Computed values

## PtTe (space group P63/mmc)
SCAN results
density of electronic states g(E) within roughly 0.4 eV on either side of the Fermi level: 0.515 states/eV per atom

## Zr2C (dizirconium carbide) (space group P-3m1)
HSEsol results
computed band gap: 0.00 eV

## Ca2Mg2TaNbN6 (space group C2), SL with (m, n) = (1, 1)
MS-B86bl results
harmonic average of the effective mass of holes over crystal directions: 0.594 m_0

## RbAgC2 (space group P42/mmc)
r²SCAN results
E_f: 0.27 eV per atom

## YLu (space group P-3m1), SL with (m, n) = (2, 2)
HSE06 results
bulk elastic modulus: 42 GPa

## ordered AlAs0.5P0.5 (space group P-6m2), SL with (m, n) = (3, 3)
PET-MAD-S 1.6 (machine-learned potential) results
modulus of rigidity (Hill average): 35.68 GPa
VRH-averaged elastic modulus E: 95.23 GPa
Hill-averaged Poisson ratio: 0.335
speed of sound (longitudinal, polycrystalline): 6.082 km/s
aggregate shear-wave velocity VS: 3.032 km/s
Debye temperature from elastic constants: 393.1 K

## TaMoRh2 (space group P4/mmm), SL with (m, n) = (1, 1)
HSE06 results
remark: doubtful: it includes the strain energy of another functional's geometry
E_f: -0.40 eV per atom

## Rb2CuAuC4 (space group P4/mmm), SL with (m, n) = (1, 1)
r²SCAN results
remark: doubtful: differences from other cells or methods may come from unequal k-meshes, smearings or other settings
589 nm reflectivity: 17.84 %

## RuCoCuGa (space group P4mm)
HSE06 results
magnetic moment: 0.71 μB per atom

## TaTiNbMo3 (space group P2/m), 1 + 1 superlattice
PET-MAD-S 1.6 (machine-learned potential) results
atomic volume: 16.6 A^3/atom

## CdZn5S6 (space group R3)
PBEsol results
computed band gap: 1.88 eV

## Pt2InGaSi2 (space group P-4m2), SL with (m, n) = (1, 1)
LDA+SOC results
density of electronic states g(E) within roughly 0.4 eV on either side of the Fermi level: 0.313 states/eV per atom

## Mg2Cd4AlGa (space group C2/m), 2 + 2 superlattice
PBEsol results
remark: doubtful: differences from other cells or methods may come from unequal k-meshes, smearings or other settings
average nearest-neighbor distance: 2.889 Å
lattice parameter a: 10.95 Å
b-axis lattice constant: 3.224 Å
c-axis length: 18.19 Å
average nearest-neighbor distance around Ga (CN = 11): 2.967 Å
average nearest-neighbor distance around Al (CN = 11): 2.966 Å

## BaCa2Zn2CdIn (space group R3m), SL with (m, n) = (1, 1)
HSE06 results
remark: doubtful: it includes the strain energy of another functional's geometry
E_f: -0.28 eV per atom

## hcp nickel (space group P63/mmc)
LDA results
density of electronic states g(E) within roughly 0.4 eV on either side of the Fermi level: 1.648 states/eV per atom
spin polarization near the Fermi level: -64.78 %
largest atomic spin magnetic moment: 0.638 Bohr magnetons
lab value: Ni (Fm-3m): ordered moment = 0.6 μB (for Ni, reduced to saturation at 0 K)

## Rh8CuNi (space group P4/mmm), 1 + 1 superlattice
r²SCAN results
atomic volume: 13.3 A^3/atom